| Crystal | Space group | System | Method | Result | experimental value |
|---|---|---|---|---|---|
| Pt | Fm-3m | +1% uniaxial strain along [111] | MEAM (force field) | atomic volume 15.1 Å^3/atom | unstrained Pt (Fm-3m): volume 15.08 Å³/atom (diffraction) |
| Pd4Nb | I4/m | - | PET-OMat-S (machine-learned potential) | bulk elastic modulus 186 GPa | - |
| AlPtGe | F-43m | - | MS-B86bl | calculated electronic band gap 0.00 eV | - |
| S | C2/m | - | HSE06+D3(BJ) | calculated electronic band gap 1.44 eV | S (Fddd): band gap 2.65 eV (direct) |
| LaZr3 | Pmm2 | - | MACE-MPA-0 (machine-learned potential) | bulk elastic modulus 63 GPa | - |
| Gd2BaO3 | C2/m | - | optPBE-vdW | electronic density of states near the Fermi level (within about 0.4 eV) 1.036 states/eV per atom; maximum local spin moment 6.673 μ_B | - |
| GaAuCa2 | Fm-3m | - | DFT-PBEsol | min. optical phonon freq. at Γ (imag. as negative) 67.50 cm^-1; electron-phonon interaction constant lambda 0.433; electron mean free path (EMFP) at 300 K 7.484 nm | - |
| IrCo3GeSi3 | R3 | - | PET-OMat-S (machine-learned potential) | atomic volume 12.0 Å^3/atom | - |
| AlGa2SbTe3 | Cm | - | DFT-r2SCAN | crystal density 5.065 g/cm3; mean nearest-neighbour distance 2.608 Å; a-axis length 14.18 Å; cell parameter along the b axis 4.242 Å; c-axis lattice parameter 7.405 Å; conventional-cell β 98.97 ° | - |
| Mg2CaAsSb | P3m1 | - | GW (G0W0 from HSE06) | calculated electronic band gap 2.03 eV | - |
| AlBN2 | P-4m2 | at 6 GPa | PET-OMAD-S (machine-learned potential) | atomic volume 7.8 Å^3/atom | - |
| GaAlSrB2O7 | R3 | - | DFT-r2SCAN | atomic volume 14.3 Å^3/atom | - |
| LiMgIrSn | F-43m | - | PET-OMAD-S (machine-learned potential) | isotropic shear modulus μ (Hill approximation) 43.40 GPa; Young's modulus (Voigt–Reuss–Hill average) 114.3 GPa; elastic stiffness constant C11 128.1 GPa; elastic stiffness constant C12 92.38 GPa; elastic stiffness constant C44 77.54 GPa; Poisson's ratio from the Hill-averaged bulk and shear moduli 0.317 | - |
| ordered Ga0.2Al0.8P | I-4 | +1.6% biaxial strain in the (001) plane | DD-RSH-CAM | calculated electronic band gap 2.19 eV | - |
| GaIrZr4 | I422 | - | DFT-PBEsol | min. optical phonon freq. at Γ (imag. as negative) 68.62 cm^-1; phonon-limited basal-plane resistivity at 300 K 202.4 μΩ-cm; phonon-limited resistivity along the c axis at 300 K 49.07 μΩ-cm; electron-phonon interaction constant lambda 0.660; electron mean free path (EMFP) at 300 K 1.878 nm | - |
| Ba2SrCaS4 | P2/m | +2.25% uniaxial strain along [100] | DFT-HSE06 | calculated smallest valence-to-conduction band gap at the same k-point 3.135 eV; total energy per atom referenced to zero strain 3.005 meV atom⁻¹; tension-positive uniaxial stress 1.484 GPa | - |